First-principles data

crystal & symmetry & system & functional & result & measured \\
\hline
Nb4NiRu & P2/m & - & r2SCAN & DOS near EF (about ±0.4 eV) 1.025 states/eV per atom; highest zone-center phonon frequency of the computed cell 242.7 1/cm & - \\
SrCo2Al9 & P6/mmm & - & r2SCAN & DOS near EF (about ±0.4 eV) 0.179 states/eV per atom & - \\
TiNiPd2 & P4/mmm & - & PBEsol & DOS near EF (about ±0.4 eV) 0.814 states/eV per atom; highest zone-center phonon frequency of the computed cell 263.0 1/cm; E_mix (ref. TiNi3 and TiPd3, both Pm-3m) 31.62 meV per atom & - \\
eta-manganese(II) nitride & I4/mmm & -1.5% biaxial strain in the (001) plane & r2SCAN+rVV10 & DOS near EF (about ±0.4 eV) 0.349 states/eV per atom; largest on-site spin moment 3.402 μ_B; total energy per atom referenced to zero strain 4.642 meV per atom; average in-plane stress (tensile positive) -4.469 GPa & unstrained Mn3N2 (I4/mmm): ordered moment 3.4 μB (for Mn, 11 K, neutron powder diffraction) \\
HfCu4Zn & F-43m & - & vdW-DF2 & DOS near EF (about ±0.4 eV) 0.344 states/eV per atom & - \\
antiperovskite Sc3InC & - & - & PBEsol & DOS near EF (about ±0.4 eV) 0.330 states/eV per atom; G_VRH 88.27 GPa; E_Hill 207.1 GPa; stiffness matrix element C11 231.3 GPa; stiffness matrix element C12 42.67 GPa; stiffness matrix element C44 84.46 GPa & - \\
Ta2Mn & I4/mcm & - & PBEsol & DOS near EF (about ±0.4 eV) 1.245 states/eV per atom; spin polarization P close to the Fermi level 1.47 %; G_VRH 44.82 GPa; E_Hill 126.0 GPa; stiffness matrix element C11 291.1 GPa; stiffness matrix element C12 201.7 GPa & - \\
ZrSc7Sb4 & I-42m & - & r2SCAN & DOS near EF (about ±0.4 eV) 0.781 states/eV per atom & - \\